Calculated properties

crystal; space group; system; method; remark; result; experiment
cuprite (dicopper oxide); -; -; LDA; -; cell volume per atom 12 Å³/atom; volume 12.97 Å³/atom (diffraction)
potassium silver gold antimonide (K4AgAuSb2); C2/m; -; PET-OMat-S+D3(BJ) (machine-learned potential); -; cell volume per atom 33 Å³/atom; -
Si2SnGe; P4/mmm; (110) surface, 10.9 Å film; PBE; -; mean density of states in a window of roughly ±0.2 eV centred on E_F 0.421 states/eV per atom; -
Th-Au-Al compound ThAu2Al2; P4/nmm; neutral gold vacancy (4-fold site), supercell of 30 atoms; r²SCAN; -; "average outward displacement of the defect's nearest neighbors -0.142 Å; largest displacement magnitude among host-lattice atoms 0.144 Å"; -
Pd-Sn compound PdSn; -; (100) thin film, t ≈ 9 Å, outermost Sn atoms replaced with Ge; PW91; -; work function φ 4.5 eV; -
Ti-Nb-Al compound TiNbAl6; C2/m; -; r²SCAN; -; "a 9.403 Å; lattice parameter b 3.824 Å; unit-cell edge length c 7.654 Å"; -
barium zirconium titanium oxide (Ba2ZrTiO6); Fm-3m; neutral zirconium vacancy, supercell of 40 atoms; r²SCAN; -; "average outward displacement of the defect's nearest neighbors 0.113 Å; largest displacement magnitude among host-lattice atoms 0.118 Å"; -
AlN (aluminum nitride); -; two-dimensional (2D) nanosheet; SCAN; -; ionization energy 5.6 eV; -
magnesium copper oxide (MgCuO2); I41/amd; (001) slab, 6.8 Å slab; PW91; -; mean density of states in a window of roughly ±0.2 eV centred on E_F 0.354 states/eV per atom; -
cristobalite-type boron arsenate; -; neutral arsenic vacancy, vs. pure elements, 30 atoms/cell; PBE; doubtful: it includes the strain energy of another functional's geometry; defect formation energy 7.3 eV; -
hafnium zirconium selenide (Hf2ZrSe6); C2/m; neutral selenium vacancy (next to 1 Hf and 2 Zr), vs. pure elements, 27 atoms/cell; r2SCAN+D3(BJ); -; defect formation energy 3.7 eV; -
W2Se3Te; C2/m; two-dimensional (2D) nanosheet, 1-layer slab; r2SCAN+D3(BJ); -; directionally averaged hole effective mass (harmonic mean) 0.439 m_0; -
barium tantalum oxide (BaTa3O6); Cm; -; PBEsol; -; mean density of states in a window of roughly ±0.4 eV centred on E_F 0.347 states/eV per atom; -
CoFe; Cmmm; (010) surface, 8.0 Å film; PBEsol; -; surface formation energy 2.6 J m⁻²; -
HfZrSSe3; P3m1; -; HSE06; -; "computed widest gap in the density of states around E_F 0.918 eV; computed E_LUMO − E_HOMO 0.918 eV"; -
Mg4GeSiO8; P3m1; neutral germanium on the magnesium site (site 1 of 2), vs. pure elements, 28 atoms/cell; MACE-MPA-0+D3(BJ) (machine-learned potential); -; defect formation energy 5.3 eV; -
InGa3As2Sb2; Cm; -; PBEsol; doubtful; "G_Hill 30.98 GPa; VRH Young's modulus 78.44 GPa; ν (Hill average) 0.266; empirically predicted hardness H_V 4.678 GPa; longitudinal sound velocity v_l (polycrystalline) 4.191 km/s; polycrystalline shear wave velocity 2.366 km/s"; -
Hf-Ga compound Hf5Ga3; P63/mcm; neutral hafnium vacancy (15-fold site), Ga-rich case, periodic cell with 32 atoms; LAK; doubtful: it includes the strain energy of another functional's geometry; defect formation energy 3.1 eV; -
TiTaGe2Si2; C2; (100) slab, 6.4 Å slab; r²SCAN; -; surface formation energy 1.8 J m⁻²; -
tungsten molybdenum silicide (W2MoSi6); C2/m; (100) slab, 11.8 Å slab; PBE; doubtful: it includes the strain energy of another functional's geometry; surface formation energy 2.4 J m⁻²; -
W2MoS5Se; Cm; two-dimensional (2D) nanosheet, 1-layer slab; LDA; doubtful; ionization energy 6.0 eV; -
W2Ta2S3Te3Se2; P3m1; Bi substituting for Ta (6-fold site), 25% Bi; rVV10; -; mean density of states in a window of roughly ±0.4 eV centred on E_F 0.475 states/eV per atom; -
Ba2CaPbNb4O12; I4/mmm; -; PBEsol; -; E_form -2.7 eV atom⁻¹; -
scandium titanium nitride (ScTi3N4); R-3m; -; AM05; doubtful: it includes the strain energy of another functional's geometry; E_form -2.1 eV atom⁻¹; -
BiSbSeTe2; R3m; -; PBE+D3(BJ); doubtful: the gap is so narrow that the bands may be inverted; directionally averaged hole effective mass (harmonic mean) 0.088 m_0; -
Cd4SnSiO8; F-43m; -; SevenNet-l3i5 (machine-learned potential); -; bulk elastic modulus 132 GPa; -
rhombohedral antimony; R-3m; (0001) slab, 18.4 Å slab; LDA; doubtful: it includes the strain energy of another functional's geometry; surface formation energy 0.4 J m⁻²; -
BiSb3Se2Te4; Cm; -; r2SCAN+D3(BJ); -; computed E_gap 0.3 eV; -
Bi4S3Te3; Cm; neutral bismuth on the tellurium site (site 1 of 3), supercell of 30 atoms; PBE+D3(BJ); -; "average outward displacement of the defect's nearest neighbors -0.060 Å; largest displacement magnitude among host-lattice atoms 0.118 Å"; -
Hg4ZnTe5; Cm; neutral Hg vacancy (site 4 of 4), 30-atom cell, from the pure elements; rSCAN; doubtful: it includes the strain energy of another functional's geometry; defect formation energy 1.7 eV; -
SnBiSbTe4; R3m; -; LDA; -; "G_Hill 27.42 GPa; VRH Young's modulus 67.72 GPa; elastic stiffness c11 85.75 GPa; elastic stiffness c12 20.72 GPa; elastic stiffness c13 29.82 GPa; elastic stiffness c33 55.72 GPa"; -
sodium lithium gallium telluride (NaLiGa2Te4); I-4; (100) slab, 13.5 Å slab; HSE06@PBE; -; computed E_gap 2.3 eV; -